[rev-vdW-DF2] cubic SrF2: TO phonon frequency at Γ = 214 1/cm; vs experiment: zone-centre TO phonon 217 cm⁻¹ (fluorite, infrared-active F1u mode)
[vdW-DF2] HoIr (Pm-3m): atomic volume = 21.4 Å³ per atom; vs experiment: volume 19.36 Å³/atom (diffraction)
[HSE06+D3] cubic Cs2AgSbCl6: formation energy per atom = -1.50 eV atom⁻¹
[B3LYP] K4Nb2S11 (Pca21): calculated bandgap = 2.74 eV
[HSE] CoGa2O4 (Imma), on the r2SCAN+U structure: calculated bandgap = 2.65 eV; vs experiment: CoGa2O4 (spinel, Fd-3m): optical gap 3.55 eV (single crystal, pseudo-direct, optical absorption)
[rVV10] cubic Y2O3: C33 = 209 GPa, C44 = 73.4 GPa, C66 = 73.4 GPa; vs experiment: C44 67 GPa (cubic, single crystal, 298 K)
[RPBE] CaIrO3 (Cmcm): bulk modulus = 144 GPa; vs experiment: bulk modulus 181 GPa (single crystal, single-crystal compression to 8 GPa)
[MACE-MPA-0 (a learned potential that was trained on PBE), at its own relaxed structure and not DFT's] TiCl4 (P21/c): atomic volume = 50.1 Å³ per atom; vs experiment: volume 29.62 Å³/atom (150 K, diffraction)
[r2SCANh] full-Heusler Ni2HfSn: atomic volume = 15.0 Å³ per atom; vs experiment: volume 15.19 Å³/atom (diffraction)
[GGA-PBEsol] 1T-ZrS2: high-frequency dielectric constant ε_∞ = 9.95; vs experiment: electronic permittivity 9.23 (in the basal plane, infrared reflectivity)
[r2SCAN+rVV10] L12 LaPd3: a-axis length = 4.178 Å; vs experiment: a = 4.225 Å (diffraction)
[SCAN] Ba3Bi2TeO9 (P-3c1): formation energy per atom = -2.07 eV atom⁻¹
[r2SCAN, corrected for spin-orbit coupling] PbAlO(BO3) (Pnma): formation energy per atom = -2.49 eV atom⁻¹
[r2SCAN+U] YIG (Y3Fe5O12): atomic volume = 11.9 Å³ per atom; vs experiment: volume 11.84 Å³/atom (diffraction)
[HSE] CdSb (Pbca), on the r2SCAN+rVV10 structure: calculated E_g^dir = 0.81 eV
[HSE06+D3] YNiSi3 (Cmmm): formation energy per atom = -0.85 eV atom⁻¹
[r2SCAN0] cotunnite-type SrH2 (Pnma): formation energy per atom = -0.69 eV atom⁻¹; vs experiment: formation enthalpy -180.3 kJ/mol, or -0.6229 eV/atom (298 K, standard enthalpy quoted from the National Bureau of Standards tables)
[HSE] orthorhombic CsPbBr3: atomic volume = 41.1 Å³ per atom; vs experiment: volume 39.66 Å³/atom (293 K, diffraction)
[GGA-PBEsol] pyrite-type NiS2 (Pa-3): calculated bandgap = 0.00 eV; vs experiment: band gap 0.27 eV
[GGA-PBE] CsBi4Te6 (C2/m): formation energy per atom = -0.37 eV atom⁻¹
[B3LYP] CdCl2-type NiI2 (remark: it relaxed far from the starting structure): atomic volume = 46.5 Å³ per atom
[HSEsol] Y-124 (Ba2YCu4O8): net magnetic moment μ = 0.07 μB/atom
[r2SCANh] α-MoO3 (Pnma), on the r2SCAN+rVV10 structure: calculated E_g^dir = 4.00 eV; vs experiment: MoO3 (orthorhombic alpha-MoO3, Pnma): smallest direct gap 3.2 eV (nanostructure, diffuse reflectance spectroscopy)
[vdW-DF3-opt2] orthorhombic AgNbO3 (Pbcm): calculated bandgap = 1.62 eV; vs experiment: band gap 2.8 eV (polycrystal, UV-vis absorption)
[GGA-PBEsol] trogtalite (CoSe2): formation energy per atom = -0.37 eV atom⁻¹; vs experiment: formation enthalpy -92.5 kJ/mol (298.15 K, from cell measurements at 343 to 431 K, electrochemical cell)
[AM05] CaAlSiN3 (Cc): a-axis length = 9.866 Å, cell length b = 5.654 Å, lattice constant c = 5.035 Å, lattice angle β = 90.13 deg
[revPBE] trigonal Li2ZrF6: a-axis length = 5.164 Å, lattice constant c = 4.765 Å; vs experiment: a = 4.98, c = 4.66 Å
[B3LYP] chalcopyrite CdGeAs2: atomic volume = 26.6 Å³ per atom
[r2SCAN+rVV10] 3R-CuInO2: cohesion energy = 4.48 eV atom⁻¹
[vdW-DF2] Ba5In4Te4S7 (Imm2): formation energy per atom = -1.43 eV atom⁻¹
[GGA-PBE] NaYbS2 (R-3m): atomic volume = 22.5 Å³ per atom; vs experiment: volume 22.07 Å³/atom (diffraction)
[r2SCAN, corrected for spin-orbit coupling] cubic GeTe (Fm-3m): calculated bandgap = 0.06 eV; vs experiment: GeTe (amorphous): optical gap 0.7 eV (298 K, Tauc extrapolation, optical absorption)